crystal & space group & system & theory & remark & result & experiment \\
\hline
PtSiS & Pca2₁ & pressure: 15 GPa & GGA-PBEsol & without LO-TO splitting & highest zone-center phonon 488 cm⁻¹ & - \\
W₅Ta₄ & C2/m & - & EAM (force field) & without LO-TO splitting & highest zone-center phonon 201 cm⁻¹ & - \\
CaHN & Pnma & - & vdW-DF-cx & - & hole mass (harmonic mean over directions) 0.601 m_e & - \\
SrBi₂SnO₆ & R3 & pressure: 4 GPa & HSE & - & calculated smallest direct gap 4.107 eV & - \\
ZrSc₇Sn₄ & I-42m & - & GGA-PBEsol & - & bulk modulus 75 GPa & - \\
ZnScTlSSe₃ & P1 & - & r²SCAN & - & static dielectric constant 12 & - \\
AuAgIn₃Sn & Pmm2 & pressure: 1.5 GPa & HISS & - & calculated band gap 0.0 eV & - \\
Sr₃Sc₂O₅Se & P4/mmm & - & MACE-MPA-0 (machine-learned potential) & - & bulk modulus 90 GPa & - \\
CaMg5N2Bi2 & I4/mmm & - & DFT-LDA & doubtful: the cell and its end members may not have kept one structure & energy of mixing from Ca3NBi and Mg3NBi in the Pm-3m structure 1.525 meV/atom & - \\
LuMoO₄I & C2/m & - & r²SCAN & - & volume 19 Å³ per atom & - \\
InP & - & -2% isotropic strain within the (110) plane & r²SCAN & - & volume 25 Å³ per atom & unstrained InP (F-43m): volume 25.03 Å³/atom (diffraction) \\
ZrRh₂Ga & I4/mmm & - & LAK & - & density of states within about 0.2 eV of the Fermi level 0.273 states/eV per atom; mean Fermi velocity 6.884 10⁵ m/s & - \\
LaYCu2O2Te2 & P4mm & - & GGA-PBEsol & - & hole mass (harmonic mean over directions) 0.388 m_e; shear modulus (Hill average) 18.79 GPa; Young's modulus (Hill average) 52.24 GPa; elastic constant C11 161.0 GPa; elastic constant C12 47.62 GPa & - \\
TiAl3-type Pd3In & I4/mmm & +2.25% uniaxial strain along [110], other dimensions held & LAK & - & density of states within about 0.2 eV of the Fermi level 0.340 states/eV per atom; mean Fermi velocity 7.713 10⁵ m/s & - \\
Sr2Ge3Al & P-6m2 & - & DFT-LDA & doubtful & density of states within about 0.2 eV of the Fermi level 0.413 states/eV per atom & - \\
BaSrMg & F-43m & - & rSCAN & - & formation energy 0.1 eV per atom & - \\
RuPtP & F-43m & - & r²SCAN & - & formation energy -0.5 eV per atom & - \\
Cu₂ScAlS₄ & I-42m & - & r²SCAN & - & density 3.477 g/cm³; mean distance to the nearest neighbour 2.298 Å; lattice constant a 5.491 Å; lattice constant c 10.37 Å; mean distance from the Sc site to its 4 nearest neighbours 2.464 Å & - \\
In₄P₃Sb & I-42m & - & N12 & - & hole mass (harmonic mean over directions) 0.100 m_e; shear modulus (Hill average) 31.41 GPa; Young's modulus (Hill average) 80.44 GPa; elastic constant C11 88.95 GPa; elastic constant C12 47.04 GPa & - \\
CuAu-type InGaAs₂ & - & uniaxial ε_[001] = +3%, ε⊥ = 0 & r²SCAN & doubtful: the differences between the cells may be largely numerical noise or rounding; without LO-TO splitting & highest zone-center phonon 231 cm⁻¹ & - \\
ScAgSSe & Cm & -1% isotropic strain within the (010) plane & GGA-PBEsol & - & volume 20 Å³ per atom & - \\
Rb₂MgH₄ & I4/mmm & - & GGA-PBEsol & - & formation energy -0.3 eV per atom & - \\
Ag₂CO₃ & P2₁/m & +1.5% isotropic strain within the (010) plane & PET-OMat-S+D3(BJ) (machine-learned potential) & - & volume 13 Å³ per atom & unstrained Ag2CO3 (P21/m): volume 12.57 Å³/atom (diffraction) \\
BaMgTe₂ & Cmcm & - & GGA-PBEsol & - & electron effective mass 0.38 electron masses & - \\
Ga5P3Sb2 & R3m & - & HISS & - & calculated band gap 0.6 eV & - \\
MgAg₂Al₂ & C2/m & +2.4% isotropic strain within the (001) plane & HSE & - & lowest optical phonon at the zone centre (negative if imaginary) 66.10 cm⁻¹ & - \\
ZnTaVO₆ & P1 & - & GGA-PBEsol & without LO-TO splitting & highest zone-center phonon 973 cm⁻¹ & - \\
LaSc₃S₄ & Pm-3m & -1.5% isotropic strain within the (001) plane & GGA-PBEsol & without LO-TO splitting & highest zone-center phonon 413 cm⁻¹ & - \\
wurtzite CdS & - & -1% strain applied along the [0001] axis & HSE & - & calculated smallest direct gap 2.242 eV & unstrained CdS (P63mc): band gap 2.4 eV (bulk) \\
YHBrI & P6₃mc & -2% strain applied along the [0001] axis & RS-DDH & - & calculated band gap 4.5 eV & - \\
MgCdO₂ & R-3m & +2.4% (0001) biaxial strain, out-of-plane dimension fixed & HSE & - & calculated band gap 2.6 eV & - \\
Cs2Pt3Te4 & Fmmm & - & GGA-PBEsol & - & lowest optical phonon at the zone centre (negative if imaginary) 36.53 cm⁻¹ & - \\